According to PBE0@PBE, ilmenite CdSnO3 in R-3 has a calculated band gap of 3.16 eV. Experiment gives it a band gap of 3.07 eV (ilmenite).
At the r2SCAN level, HfTi₂SiO₈ in Pm, #6 shows a calculated band gap of 2.16 eV.
At the PET-MAD-S 1.6 (machine-learned potential) level, a 2D form of ordered Zn₀.₅Hg₀.₅Br₂ (biaxially strained in plane by +1.2%) (remark: without LO-TO splitting) shows a top optical phonon of 175 cm⁻¹.
At the r2SCAN+rVV10 level, ordered W₀.₂₅Mo₀.₇₅S₂ in Pmm2, #25 (biaxially strained by +3% in the (010) plane) shows a hole mass (harmonic mean over directions) of 0.626 m_e, an energy relative to the unstrained cell of 27.62 meV/atom and a mean in-plane stress, positive in tension of 7.959 GPa.
According to PBEsol+D3, wurtzite ZnTe in P63mc has an elastic constant C33 of 107.1 GPa, an elastic constant C44 of 19.37 GPa, a Poisson's ratio (Hill average) of 0.311, a longitudinal speed of sound in a polycrystal of 3.815 km/s, a transverse speed of sound in a polycrystal of 1.999 km/s and an elastic Debye temperature of 221.9 K. As measured, ZnTe (F-43m) has a Poisson's ratio of 0.31, a longitudinal speed of sound of 3.8 km/s (298 K) and a Debye temperature of 225.3 K (from elastic constants, ultrasonic elastic constants at low temperature).
At the PBEsol level, Ge₂TiO₆ in I4/mmm, #139 shows a density of 5.857 g/cm³, a mean distance to the nearest neighbour of 2.066 Å, a lattice constant a of 3.381 Å, a lattice constant c of 14.34 Å and a mean distance from the Ge site to its 8 nearest neighbours of 2.066 Å.
According to HSE06@PBE, cubic perovskite CsCdF₃ in Pm3̄m, #221 (biaxially strained by +1% in the (001) plane) has a calculated smallest direct gap of 6.632 eV.
At the PET-OMat-S (machine-learned potential) level, GeTaCSn in P3m1, #156 shows an energy of formation of 0.51 eV per atom.
At the PBE+D3 level, In2AsSb in P-4m2 (remark: doubtful) shows a shear modulus (Hill average) of 19.75 GPa, a Young's modulus (Hill average) of 51.77 GPa, an elastic constant C11 of 75.57 GPa, an elastic constant C12 of 24.75 GPa, an elastic constant C13 of 36.39 GPa and an elastic constant C33 of 62.95 GPa.
According to PBEsol, In₃ScO₆ in R32, #155 (remark: doubtful) has a hole mass (harmonic mean over directions) of 1.859 m_e.
At the PBEsol level, Ga₃AsSb₂ in Imm2, #44 (remark: doubtful) shows a density of 5.481 g/cm³.
According to SevenNet-l3i5 (machine-learned potential), monoclinic ZrO₂ has an energy relative to the fluorite structure of -69.89 meV/atom.